Simulation summary

Nd5Pb2Sn2 (Cmce) by r²SCAN -> mean atomic volume 31.9 A^3/atom
Fe13Co2 (C2/m) by r²SCAN -> mean atomic volume 11.6 A^3/atom
vacancy-ordered double perovskite Cs2TiI6 by r²SCAN+rVV10 -> mean atomic volume 41.4 A^3/atom
GdCuAl3 (I4mm) by r²SCAN -> mean atomic volume 18.2 A^3/atom
LiMg6Rh (I4/mmm) by r²SCAN -> mean atomic volume 19.0 A^3/atom
Si2TeS (Pmc21) by r²SCAN -> mean atomic volume 22.6 A^3/atom
Fe3Ag (Pm-3m) by r²SCAN -> mean atomic volume 13.4 A^3/atom
CaPbZr2O6 (Pmc2_1) by r²SCAN -> mean atomic volume 13.6 A^3/atom
CuGaSiSe4 (I-4) by HSE06 -> mean atomic volume 23.0 A^3/atom
K5Sb2P2 (C2/m) by r²SCAN -> mean atomic volume 34.7 A^3/atom
SrNi2P4 (Fddd) by r²SCAN -> mean atomic volume 16.7 A^3/atom
ZrZn (Pm-3m) by r²SCAN -> mean atomic volume 18.4 A^3/atom; vs experimental value: volume = 18.56 Å³/atom (diffraction)
NbMo2O6 (P42/mnm) by r²SCAN -> mean atomic volume 11.5 A^3/atom
DyTiO3Cl (C2/m) by HSE06 -> mean atomic volume 14.9 A^3/atom
Tb2Co3Ge5 (Ibam) by r²SCAN -> mean atomic volume 16.1 A^3/atom
AgIn2AsS2 (I-4m2) by r²SCAN+rVV10 -> mean atomic volume 25.5 A^3/atom
CdIn2SnAs4 (I-42m) by r²SCANh -> mean atomic volume 28.2 A^3/atom
Pr2Dy3Si4 (P2_1/c) by r²SCAN -> mean atomic volume 24.4 A^3/atom
HfMoTc2 (Fm-3m) by r²SCAN -> mean atomic volume 15.9 A^3/atom
Rh2GeAs (Pmc2_1) by r²SCAN+rVV10 -> mean atomic volume 15.2 A^3/atom
Tl2BaO2 (R-3m) by r²SCAN+rVV10 -> mean atomic volume 22.2 A^3/atom
Li2CdTiO4 (I-42m) by HSE06 -> mean atomic volume 12.0 A^3/atom
Nd2Be2SiO7 (P-42_1m) by r²SCAN+rVV10 -> mean atomic volume 11.2 A^3/atom; vs experimental value: volume = 11.31 Å³/atom (diffraction)
BaTlPb2 (P4/mmm) by r²SCAN -> mean atomic volume 33.3 A^3/atom